First-principles data

rhombohedral arsenic triselenide [R-3m], (0001) in-plane biaxial strain of +1.2% by optPBE-vdW → cell volume per atom 24.7 A^3/atom; vs experiment: unstrained As2Se3 (P21/c): volume 25.62 Å³/atom (diffraction)
hexagonal-diamond Ge [P63/mmc], +2.4% biaxial strain in the (11-20) plane by vdW-DF3-opt2 → cell volume per atom 24.1 A^3/atom; vs experiment: unstrained Ge (Fd-3m): volume 22.63 Å³/atom (298 K, diffraction)
orthorhombic Al₅N₄P [Imm2] by PET-OMAD-S (machine-learned potential) → cell volume per atom 11.9 A^3/atom
tetragonal TaMo₈ [I4/mmm], at 4.5 gigapascals by optB88-vdW → cell volume per atom 15.9 A^3/atom
rhombohedral BaTaP₂ [R-3m] by vdW-DF-C09 → cell volume per atom 21.9 A^3/atom
orthorhombic sodium peroxide [Immm] by DFT (PBEsol) → cell volume per atom 13.1 A^3/atom; vs experiment: NaO (P-62m): volume 12.48 Å³/atom (diffraction)
trigonal InGaPAs [P3m1], (10-10) in-plane biaxial strain of +0.8% by GFN1-xTB (tight binding) → cell volume per atom 24.7 A^3/atom
monoclinic Cu₄Mg₂SiGeS₈ [Pm] by r2SCAN+rVV10 → cell volume per atom 18.8 A^3/atom
Cu2CdI4 [P-42m] by r2SCAN meta-GGA → cell volume per atom 33.4 A^3/atom
trigonal sulfur [P3₂21], [0001] axis strained uniaxially by +1.5% by HSE06+D3 → cell volume per atom 27.1 A^3/atom; vs experiment: unstrained S (Fddd): volume 25.76 Å³/atom (298 K, diffraction)
cubic calcium metasilicate perovskite [Pm-3m], (110) in-plane biaxial strain of +1.5% by DFT-LDA → cell volume per atom 9.1 A^3/atom; vs experiment: unstrained CaSiO3 (P-1): volume 12.18 Å³/atom (diffraction)
Cs2MgI3Cl [Immm] by PBEsol+D3(BJ) → cell volume per atom 37.9 A^3/atom
rhombohedral potassium nitrate [R32] by r2SCAN meta-GGA → cell volume per atom 17.2 A^3/atom; vs experiment: KNO3 (R3m): volume 15.04 Å³/atom (123 K, diffraction)
Li2BaSbP [I4mm] by r2SCAN meta-GGA → cell volume per atom 23.5 A^3/atom
CaOF [C2/m] by SevenNet-0 (machine-learned potential) → cell volume per atom 13.4 A^3/atom
hexagonal Zr₃VC₂N₂ [P-6m2] by PET-OMAD-S (machine-learned potential) → cell volume per atom 11.1 A^3/atom